First-principles data

FeNbO4 in C2/m
functional: r2SCAN+rVV10
maximum on-site magnetic moment: 3.80 μB
volume magnetization μ0M: 0.00 T
energy of the lowest non-ferromagnetic order relative to the ferromagnetic state: -131 meV per magnetic atom

CaBeSbH in P3m1
functional: HSE
calculated band gap: 1.88 eV

CsK2As7 in P-1
functional: r²SCAN
volume: 34.5 A^3/atom

AuIn2 in P63/mmc
functional: GGA-PBE
volume: 26.7 A^3/atom
experiment: AuIn2 (Fm-3m): volume = 22.91 Å³/atom (diffraction)

Re4CoAl4 in I4mm
functional: r²SCAN
theoretical density: 12.32 g/cc
energy above the lowest-energy combination of other phases: 31 meV per atom
E_coh per atom: 5.82 eV atom⁻¹
electronic DOS g(EF): 0.31 per eV per atom

CsMo2I2Br5 in I41/amd
functional: r2SCAN+U+rVV10
energy above the lowest-energy combination of other phases: 82 meV per atom

RhVO4 in I41md
functional: HSE
calculated direct gap Eg^dir: 1.37 eV

Cs2BaSrBi2 in Pmn2_1
functional: r2SCAN+rVV10
net magnetic moment μ: 0.00 μB/atom

diamond-like BC5 in P3m1
functional: GGA-PBE
net magnetic moment μ: 0.00 μB/atom

Cs5Cr2Nb3S10 in P-6m2
functional: r2SCAN+rVV10
E_f: -1.28 eV atom⁻¹

RbCaCl3 in R-3c
functional: HSE
calculated direct gap Eg^dir: 6.72 eV

Mg5ZnAs4 in P3m1
functional: r²SCAN
optical dielectric constant calculated with r2SCAN: 9.85

Cs4NiAg2O2 in I4/mmm
functional: GGA-PBE
net magnetic moment μ: 0.00 μB/atom

CsPt2O3 in P-3m1
functional: HSE
calculated direct gap Eg^dir: 2.64 eV

LaIrGa in Pnma
functional: r²SCAN
volume: 20.8 A^3/atom

Sc2Ti2B5C in P-3m1
functional: r²SCAN
theoretical density: 4.04 g/cc
electronic DOS g(EF): 0.359 per eV per atom